Calculated properties

Task: estimate the BEEF-vdW result for the (001) surface of BaIrIn2 [Cmcm] (8.1 Å film) (remark: doubtful: it includes the strain energy of another functional's geometry).
Answer: surface energy 0.71 J/m²

Q: What does optB88-vdW give for Sc2ZrZn [P4/mmm] (remark: doubtful)?
A: The mean Fermi velocity is 2.250 10⁵ m/s.

Task: estimate the PET-OMat-S (machine-learned potential) result for Ti substituting for Y in YCu2BiO2Se2 [P4mm] (1 in 4).
Answer: substitution energy 2.63 eV

Q: What does PBEsol give for Cu substituting for Fe (site 2 of 4) in Fe5Co3B8 [Cm] (1 in 10)?
A: The lattice constant a is 10.37 Å, the lattice constant b is 6.033 Å, the lattice constant c is 3.916 Å, the mean distance from the doped site to its 7 nearest neighbours is 2.160 Å and the change in volume per atom is 0.265 %.

Q: What does PBEsol give for BaMgAg [I4/mmm]?
A: The volume is 30.2 Å³ per atom.

Q: What does r2SCAN give for Mn3Sn [P63/mmc]?
A: The density of states within about 0.4 eV of the Fermi level is 0.743 states/eV per atom, the spin polarisation near the Fermi level is -48.41 % and the largest spin moment on one atom is 3.849 μB.
As measured, it has an ordered moment of 3 μB (for Mn, by neutron diffraction).

Task: estimate the HSE06 result for the (110) surface of WIr2Al [P4/mmm] (6.0 Å film).
Answer: density of states within about 0.2 eV of the Fermi level 0.580 states/eV per atom

Task: estimate the PBEsol result for the W_Zn defect in zinc-blende ZnS (1 in 16).
Answer: substitution energy 4.64 eV

Q: What does optB88-vdW give for a freestanding sheet of Bi2Te3-type diindium tritelluride [R-3m] (1 layer)?
A: The work function is 5.52 eV.

Task: estimate the optPBE-vdW result for AgAuSn2Sb2 [Pca21].
Answer: density of states within about 0.4 eV of the Fermi level 0.376 states/eV per atom

Task: estimate the PBEsol result for Y4As2SbBi [P2/m].
Answer: formation energy -1.31 eV per atom

Task: estimate the r2SCAN result for LaCoC [P21/c].
Answer: formation energy -0.25 eV per atom

Task: estimate the PBEsol result for the (010) surface of VMo2 [Cmcm] (19.5 Å film).
Answer: surface energy 3.18 J/m²

Q: What does r2SCAN give for the neutral Hf_i defect in Hf2ZrTiO8 [P-42m] (24-atom cell)?
A: The largest shift of a host atom is 2.423 Å.

Q: What does rev-vdW-DF2 give for a sheet of InSnTe [R-3m] (1 layer)?
A: The calculated smallest direct gap is 0.151 eV.

Task: estimate the r2SCAN result for the neutral v_Cl defect in Na3MoCl6 (sodium hexachloromolybdate(III)) [P-31c] (40-atom cell).
Answer: mean outward shift of the defect site's first shell of neighbours -0.103 Å and largest shift of a host atom 0.240 Å

Task: estimate the HSE06 result for the neutral v_Ir defect in TiIrPt2 [P4/mmm] (32-atom cell, from the pure elements) (remark: doubtful: it includes the strain energy of another functional's geometry).
Answer: formation energy 1.84 eV

Task: estimate the AM05 result for TiNb2Mn3 [P4/mmm].
Answer: magnetic moment 0.00 μB per atom

Task: estimate the HISS result for Zr3TiPd12 [P-3m1].
Answer: density of states within about 0.4 eV of the Fermi level 0.176 states/eV per atom and energy of mixing from TiPd3 and ZrPd3 in the P63/mmc structure 5.736 meV/atom

Q: What does PBEsol give for the (100) surface of Cs2AuBr7 [I4/mmm] (4.0 Å film)?
A: The surface energy is 0.11 J/m².

Q: What does PET-OMat-S (machine-learned potential) give for Cs2LiDyBr6 [P4/mmm]?
A: The formation energy is -1.94 eV per atom.

Task: estimate the PBEsol result for CaY2Au3 [P4/mmm].
Answer: density of states within about 0.2 eV of the Fermi level 0.666 states/eV per atom

Q: What does Stillinger-Weber (force field) give for CdS (cadmium sulphide) [P42/mnm]?
A: The volume is 27.3 Å³ per atom.
As measured, CdS (F-43m) has a volume of 24.81 Å³/atom (diffraction).

Q: What does SG4 give for the neutral v_Cu defect in NbRhCu4 [F-43m] (24-atom cell)?
A: The density of states within about 0.4 eV of the Fermi level is 0.448 states/eV per atom.